DFT results

| compound | space group | system | theory | volume [Å³ per atom] | observed |
|---|---|---|---|---|---|
| PtIrCu2Al6 | P3m1 | - | r²SCAN | 15.3 | - |
| Pb2NbO4 | I4/mmm | - | LDA | 14.6 | - |
| MgTiAg4 | Cmmm, orthorhombic | +1.5% uniaxial deformation along [100] | HSE | 17.4 | - |
| W2Ru3Ni | Cm, monoclinic | - | GGA-PBEsol | 13.8 | - |
| TiCoSi | Pnma | -0.8% biaxial strain in the (001) plane | GGA-PBEsol | 12.5 | - |
| CoNiAl2 | Pmma, orthorhombic | - | PET-OMat-S (machine-learned potential) | 11.8 | - |
| LaTaN2O | P3221 | - | AM05 | 13.2 | - |
| BiOF | R-3m, rhombohedral | - | PET-OMat-S+D3(BJ) (machine-learned potential) | 15.4 | BiOF (P4/nmm): volume 14.66 Å³/atom (diffraction) |
| Hg3ZnS2Te2 | P3m1, trigonal | (0001) in-plane biaxial strain of +2.4% | vdW-DF2 | 33.8 | - |
| MgCdZn4Se6 | P3m1, trigonal | -0.75% uniaxial deformation along [1-100] | PET-OMat-S+D3(BJ) (machine-learned potential) | 24.1 | - |
| MgAu5Zn2 | I4/mmm | - | GGA-PBEsol | 16.1 | - |
| Sr3MoO6 | P21/c, monoclinic | under 8 GPa pressure | SevenNet-0 (machine-learned potential) | 14.2 | - |
| Lu2S3 | R-3m, rhombohedral | (0001) in-plane biaxial strain of +2% | r2SCAN+D3(BJ) | 25.8 | - |
| C6H4Br2O2Te | Pc, monoclinic | - | r2SCAN+D3(BJ) | 14.5 | - |
| SiSSe | P21/c | +1% uniaxial strain along [001] | HSE06+D3 | 26.3 | - |
| PdGe2 | C2/m, monoclinic | - | PET-OMat-S (machine-learned potential) | 18.2 | - |